Calculations on L12 Pb3La [Pm-3m] with DFT (PBE) yield an average volume per atom of 31 Å³/atom. When it is measured, the volume is 29.52 Å³/atom (diffraction).
Calculations on the point defect O_i× in palladium (27-atom simulation cell) with DFT-LDA (remark: doubtful) yield an electronic DOS in a window of about ±0.4 eV centered on the Fermi energy of 1.514 states/eV per atom.
With DFT (PBE), we obtain for the (100) facet of rutile (titanium dioxide) (t_film = 7.0 Å) an ionisation energy of 7.8 eV. When TiO2 (P42/mnm) is measured, the ionisation energy is 8.2 eV ((110) face).
Calculations on the (11-20) facet of rhombohedral Ge4Si3C [R3m] (t_film = 5.6 Å) with DFT-LDA yield a calculated energy band gap of 0.0 eV.